Formula, Space group, Case, experiment, Method, Result
Ge2SiN4, "Fd-3m, no. 227", -, -, GGA-PBEsol, "Poisson's ratio (Voigt–Reuss–Hill average) 0.199; Vickers hardness predicted by an empirical model 29.60 GPa; speed of sound (longitudinal, polycrystalline) 9.495 km s⁻¹; speed of sound (shear waves, polycrystal) 5.818 km s⁻¹; θD from elastic constants 906.2 K"
galena (PbS), Fm-3m, started as rocksalt, "Poisson's ratio 0.28 (300 K, ultrasonic pulse-echo), longitudinal speed of sound 3460 m/s (NaCl type), transverse speed of sound 1900 m/s (300 K, ultrasonic pulse-echo), Debye temperature 227 K (200 K, calorimetric)", GGA-PBE, "Poisson's ratio (Voigt–Reuss–Hill average) 0.262; speed of sound (longitudinal, polycrystalline) 3.619 km s⁻¹; speed of sound (shear waves, polycrystal) 2.055 km s⁻¹; θD from elastic constants 227.0 K"
ordered Hf0.75Zr0.25N, "Pm-3m, no. 221", -, -, GGA-PBE, "Poisson's ratio (Voigt–Reuss–Hill average) 0.256; speed of sound (longitudinal, polycrystalline) 6.263 km s⁻¹; speed of sound (shear waves, polycrystal) 3.585 km s⁻¹; θD from elastic constants 520.6 K"
rock-salt PbSe, Fm-3m, -, "Poisson's ratio 0.29 (300 K, from measured sound speeds, ultrasonic pulse-echo), longitudinal speed of sound 3200 m/s (300 K, ultrasonic pulse-echo), transverse speed of sound 1760 m/s, or 1.76 km/s (NaCl type), Debye temperature 153 K (rock salt, ceramic, calorimetric, low-temperature heat capacity)", GGA-PBE, "Poisson's ratio (Voigt–Reuss–Hill average) 0.256; speed of sound (longitudinal, polycrystalline) 3.246 km s⁻¹; speed of sound (shear waves, polycrystal) 1.858 km s⁻¹; θD from elastic constants 197.8 K"
C, Fd-3m, -, "Poisson's ratio 0.07 (diamond, indenter), Vickers hardness 10060 kgf/mm² (diamond, 298 K), longitudinal speed of sound 18350 m/s (diamond, 293 K), transverse speed of sound 12300 m/s (diamond), Debye temperature 2240 K (diamond)", WC, "Poisson's ratio (Voigt–Reuss–Hill average) 0.076; Vickers hardness predicted by an empirical model 77.20 GPa; speed of sound (longitudinal, polycrystalline) 17.92 km s⁻¹; speed of sound (shear waves, polycrystal) 12.14 km s⁻¹; θD from elastic constants 2201 K"
La3Sn, "Pm-3m, no. 221", -, -, GGA-PBEsol, "Poisson's ratio (Voigt–Reuss–Hill average) 0.263; speed of sound (longitudinal, polycrystalline) 3.399 km s⁻¹; speed of sound (shear waves, polycrystal) 1.927 km s⁻¹; θD from elastic constants 204.7 K"
antifluorite dimagnesium germanide, "Fm-3m, no. 225", -, Debye temperature 488 K, DFT-LDA, "Poisson's ratio (Voigt–Reuss–Hill average) 0.177; speed of sound (longitudinal, polycrystalline) 6.124 km s⁻¹; speed of sound (shear waves, polycrystal) 3.836 km s⁻¹; θD from elastic constants 455.3 K"
MgAgAs-type LuNiSb, -, -, "longitudinal speed of sound 4.5 km/s (polycrystal, 295 K, ultrasonic pulse measurement), transverse speed of sound 2.585 km/s (polycrystal, 295 K, ultrasonic pulse measurement)", GGA-PBEsol, "Poisson's ratio (Voigt–Reuss–Hill average) 0.240; speed of sound (longitudinal, polycrystalline) 4.466 km s⁻¹; speed of sound (shear waves, polycrystal) 2.613 km s⁻¹; θD from elastic constants 319.8 K"
Nb4GeC3, "P-43m, no. 215", -, -, r2SCAN meta-GGA, Poisson's ratio (Voigt–Reuss–Hill average) 0.458
cubic perovskite barium zirconium oxide, -, started as Pm-3m, "Poisson's ratio 0.237 (polycrystal, 96% dense, 298 K), Debye temperature 544 K (from elastic constants, ultrasonic pulse echo)", DFT-LDA, "Poisson's ratio (Voigt–Reuss–Hill average) 0.253; speed of sound (longitudinal, polycrystalline) 6.998 km s⁻¹; speed of sound (shear waves, polycrystal) 4.026 km s⁻¹; θD from elastic constants 548.0 K"
rock-salt TiC, Fm-3m, -, "Poisson's ratio 0.19 (face centered cubic), longitudinal speed of sound 10.09 km/s (ceramic, 96% dense, pulse-echo ultrasonic), transverse speed of sound 6.1 km/s (ceramic, 96% dense, pulse-echo ultrasonic), Debye temperature 935 K (300 K)", optB88-vdW, "Poisson's ratio (Voigt–Reuss–Hill average) 0.212; speed of sound (longitudinal, polycrystalline) 10.09 km s⁻¹; speed of sound (shear waves, polycrystal) 6.103 km s⁻¹; θD from elastic constants 925.9 K"
Be5Pt, "F-43m, no. 216", -, -, GGA-PBEsol, "Poisson's ratio (Voigt–Reuss–Hill average) 0.135; speed of sound (longitudinal, polycrystalline) 7.241 km s⁻¹; speed of sound (shear waves, polycrystal) 4.705 km s⁻¹; θD from elastic constants 745.8 K"
rock-salt caesium chloride, -, -, "CsCl (CsCl structure, Pm-3m): Debye temperature 168 K (from elastic constants, near 0 K); CsCl (CsCl type, Pm-3m): longitudinal speed of sound 2.82 km/s (286 K, Hill average from single-crystal constants, ultrasonic pulse), transverse speed of sound 1.586 km/s (298 K, Hill average from single-crystal constants, ultrasonic pulse); CsCl (Pm-3m): Poisson's ratio 0.266 (298 K, adiabatic, Hill average of single-crystal elastic constants, ultrasonic)", GGA-PBEsol, "Poisson's ratio (Voigt–Reuss–Hill average) 0.306; speed of sound (longitudinal, polycrystalline) 2.656 km s⁻¹; speed of sound (shear waves, polycrystal) 1.405 km s⁻¹; θD from elastic constants 135.7 K"
Ag, Fm-3m, -, "Poisson's ratio 0.367 (fcc), longitudinal speed of sound 3.6 km/s (isotropic), transverse speed of sound 1.6 km/s (0.99 fine), Debye temperature 226 K", DFT-LDA, "Poisson's ratio (Voigt–Reuss–Hill average) 0.369; speed of sound (longitudinal, polycrystalline) 4.126 km s⁻¹; speed of sound (shear waves, polycrystal) 1.882 km s⁻¹; θD from elastic constants 249.9 K"
W2PtNi, Pmmm, -, -, GGA-PBE, "Poisson's ratio (Voigt–Reuss–Hill average) 0.343; speed of sound (longitudinal, polycrystalline) 4.789 km s⁻¹; speed of sound (shear waves, polycrystal) 2.344 km s⁻¹; θD from elastic constants 320.7 K"
CsPbI3, Pm-3m, -, -, GGA-PBE, "Poisson's ratio (Voigt–Reuss–Hill average) 0.298; speed of sound (longitudinal, polycrystalline) 2.336 km s⁻¹; speed of sound (shear waves, polycrystal) 1.252 km s⁻¹; θD from elastic constants 110.9 K"
C15 CaAl2, "Fd-3m, no. 227", -, -, DFT-LDA, "Poisson's ratio (Voigt–Reuss–Hill average) 0.193; speed of sound (longitudinal, polycrystalline) 6.839 km s⁻¹; speed of sound (shear waves, polycrystal) 4.219 km s⁻¹; θD from elastic constants 509.7 K"
red copper oxide, "Pn-3m, no. 224", -, "Poisson's ratio 0.454 (single crystal, ultrasonic), longitudinal speed of sound 4.5 km/s (single crystal), Debye temperature 185 K (cuprite, low-temperature limit)", r2SCAN meta-GGA, "Poisson's ratio (Voigt–Reuss–Hill average) 0.472; speed of sound (longitudinal, polycrystalline) 4.698 km s⁻¹; speed of sound (shear waves, polycrystal) 1.087 km s⁻¹; θD from elastic constants 158.3 K"
fluorite calcium difluoride, -, -, "Poisson's ratio 0.29 (fluorite, isotropic polycrystal average), longitudinal speed of sound 6800 m/s, transverse speed of sound 3.62 km/s (fluorite, isotropic polycrystalline average), Debye temperature 474 K (from Debye-type fit to thermal expansion)", GGA-PBE, "Poisson's ratio (Voigt–Reuss–Hill average) 0.289; speed of sound (longitudinal, polycrystalline) 6.446 km s⁻¹; speed of sound (shear waves, polycrystal) 3.510 km s⁻¹; θD from elastic constants 484.4 K"
CsRbSnBr6, "F-43m, no. 216", -, -, PBE+D3(BJ), "Poisson's ratio (Voigt–Reuss–Hill average) 0.278; speed of sound (longitudinal, polycrystalline) 2.265 km s⁻¹; speed of sound (shear waves, polycrystal) 1.256 km s⁻¹; θD from elastic constants 127.5 K"
Nb6BiSb, Pm-3, -, -, GGA-PBEsol, "Poisson's ratio (Voigt–Reuss–Hill average) 0.303; speed of sound (longitudinal, polycrystalline) 5.376 km s⁻¹; speed of sound (shear waves, polycrystal) 2.856 km s⁻¹; θD from elastic constants 360.5 K"
cerium hexaboride, "Pm-3m, no. 221", -, "Debye temperature 520 K (diffraction, x-ray)", DFT-LDA, "Poisson's ratio (Voigt–Reuss–Hill average) 0.222; speed of sound (longitudinal, polycrystalline) 8.393 km s⁻¹; speed of sound (shear waves, polycrystal) 5.018 km s⁻¹; θD from elastic constants 779.3 K"
vacancy-ordered double perovskite rubidium hexachlorostannate(IV), -, -, -, r2SCAN meta-GGA, "Poisson's ratio (Voigt–Reuss–Hill average) 0.269; speed of sound (longitudinal, polycrystalline) 2.840 km s⁻¹; speed of sound (shear waves, polycrystal) 1.598 km s⁻¹; θD from elastic constants 172.1 K"
half-Heusler HfPdSn, -, -, -, optB88-vdW, "Poisson's ratio (Voigt–Reuss–Hill average) 0.302; speed of sound (longitudinal, polycrystalline) 4.331 km s⁻¹; speed of sound (shear waves, polycrystal) 2.305 km s⁻¹; θD from elastic constants 274.9 K"